First-principles data

When intermetallic PtSn (space group Pnma, No. 62) is calculated with hybrid DFT (HSE06), the formation enthalpy is -0.66 eV atom⁻¹. Experiment gives PtSn (P63/mmc) a formation enthalpy of -117.2 kJ/mol, or -0.6071 eV/atom (298 K, direct calorimetry).

When Au3AlGa2Se6 (space group C2/m) is calculated with DFT (r2SCAN) (remark: doubtful), the mh* (harmonic average over directions) is 0.484 mₑ.